DFT results

With revPBE, we obtain for AgCuIn (F-43m) a heat of formation of 0.15 eV/atom. Calculations on antifluorite sodium sulfide with PBE+D3 yield an electron effective mass of 0.29 m_e. Calculations on C2NbTaV (R3m) with PET-OMAD-S (machine-learned potential) yield a Voigt–Reuss–Hill shear modulus of 111.0 GPa, a VRH-averaged elastic modulus E of 286.9 GPa, an elastic tensor component C11 of 417.6 GPa, an elastic tensor component C12 of 118.3 GPa, an elastic tensor component C13 of 152.6 GPa and an elastic tensor component C33 of 388.6 GPa. Experiment gives Ag3Mg (Pm-3m) a volume of 17.34 Å³/atom (diffraction). Calculations on L12 Ag3Mg with EAM (force field) yield a cell volume per atom of 18.2 Å3/atom. Measurements on ZnTe (P63mc) find a band gap of 2.3 eV (nanostructure, micro-photoluminescence of single nanowires at room temperature). Calculations on wurtzite ZnTe (P63mc) with DFT-PBEsol yield a computed band gap of 1.27 eV. Experimentally, CuI (F-43m) has a band gap of 2.95 eV. With PBE0, we obtain for wurtzite copper(I) iodide (P6_3mc) a computed smallest valence-to-conduction band gap at the same k-point of 3.439 eV. With AM05, we obtain for C2SiZr (P3m1) a computed smallest valence-to-conduction band gap at the same k-point of 0.878 eV. With MACE-MPA-0 (machine-learned potential), we obtain for WMoCSi (P3m1) a compression modulus of 232 GPa.